DFT results

EV93 gives InGaSSe (P2/m, monoclinic) a theoretical band gap of 1.7 eV. GGA-PBEsol predicts that Si substituting for Al (next to 8 Al, 2 Nb, 1 Ta and 1 W) in TaNbWAl9 (Fmm2) (1 in 27) has a density of states within about 0.4 eV of the Fermi level of 0.358 states/eV per atom. GGA-PBEsol predicts that CsCdBiBr6(11-20) (P312, trigonal) (3.6 Å thick film) has an ionization potential of 6.5 eV. vdW-DF-cx predicts that Ti4Nb3N7 (C2/m, monoclinic) has a density of states within about 0.4 eV of the Fermi level of 0.391 states/eV per atom. DFT-LDA predicts that a neutral Cu interstitial defect (Cu(i)) in MgNi2AsO6 (R3, rhombohedral) (40-site supercell, all Δμ = 0 relative to the elemental phases) (remark: doubtful: it includes the strain energy of another functional's geometry) has a formation energy of 2.5 eV. HSE06 hybrid DFT gives a substitutional Br impurity at the B site (Br(B)) in CrB-type nickel monoboride (substitution level 1/12) a density of states within about 0.4 eV of the Fermi level of 0.241 states/eV per atom. GGA-PBEsol predicts that Ag2Sn3Se8 (C2/m, monoclinic) has a lowest optical phonon at the zone centre (negative if imaginary) of 37.05 cm⁻¹. HSEsol predicts that Ti2VMo2(0001) (R-3m, rhombohedral) (9.0 Å thick film) has a density of states within about 0.2 eV of the Fermi level of 0.799 states/eV per atom. r2SCAN meta-GGA predicts that C substituting for N (site 3 of 4) in Y3Sc3In2N8 (R-3m) (1 in 24) has a lattice constant a of 3.345 Å, a lattice constant c of 64.22 Å, a mean distance from the doped site to its 6 nearest neighbours of 2.343 Å and a change in volume per atom of 0.518 %. r2SCAN meta-GGA predicts that SrCo5P2 (Immm, orthorhombic) has a volume of 13 Å³ per atom. HSE06 hybrid DFT gives FeCoNi2(11-20) (P-3m1, trigonal) (3.7 Å thick film) a net magnetic moment of 1.7 μB per atom. r2SCAN+SOC gives CaAuBi (F-43m, cubic) a volume of 27 Å³ per atom. As measured, it has a volume of 26.80 Å³/atom (diffraction). GGA-PBEsol gives Mg2CuInS4 (I-42m) a mean electron effective mass of 0.18 electron masses. r2SCAN meta-GGA gives Zr4VN4(101) (I4/m, tetragonal) (7.6 Å thick film) a work function of 3.2 eV. GGA-PBEsol predicts that YAlSi(110) (I4_1md, tetragonal) (4.3 Å thick film) (remark: doubtful: so small a gap may close between the k-points) has a theoretical band gap of 0.0 eV. MACE-MPA-0 (machine-learned potential) predicts that YCo2BGe(100) (I4mm, tetragonal) (3.7 Å thick film) has a surface energy of 1.8 J/m². r2SCAN meta-GGA predicts that a substitutional Ag impurity at the In site (Ag(In)) in Ni3In (P6_3/mmc, hexagonal) (substitution level 1/6) has a lattice constant a of 5.277 Å, a lattice constant c of 4.180 Å, a mean distance from the doped site to its 12 nearest neighbours of 2.629 Å and a change in volume per atom of -0.476 %. rVV10 gives CoO8Cl2 (R-3, rhombohedral) a volume of 13 Å³ per atom. r2SCAN meta-GGA gives a substitutional Sn impurity at the Al site (Sn(Al)) (site 3 of 3) in ordered Ga0.5Al0.5As (P3m1, trigonal) (substitution level 1/9) (remark: doubtful) a net spin moment of the cell of 0.375 μB and a largest spin moment on one atom of 0.061 μB. vdW-DF-cx gives a substitutional Cr impurity at the In site (Cr(In)) in copper indium telluride (CuInTe2) (I-42d, tetragonal) (substitution level 1/8) a net spin moment of the cell of 3.028 μB and a largest spin moment on one atom of 3.606 μB. PBEsol+D3 predicts that a (110) film of Ba2AuP (film thickness ~8 Å, plane indexed on the ordered lattice) has an electron affinity of 2.7 eV. TM gives a neutral Al vacancy (V(Al)) (13-fold site) in Ti6Ru7Al16 (Fm-3m, cubic) (29-site supercell, all Δμ = 0 relative to the elemental phases) (remark: doubtful: it includes the strain energy of another functional's geometry) a formation energy of 3.2 eV. GGA-PBEsol predicts that RhSnTe(110) (P2_1/c, monoclinic) (8.8 Å thick film) has a surface energy of 1.2 J/m². HISS predicts that Ti4CuAg5 (Amm2, orthorhombic) has a density of states within about 0.4 eV of the Fermi level of 0.390 states/eV per atom, a spin polarisation near the Fermi level of -2.28 % and a largest spin moment on one atom of 1.293 μB.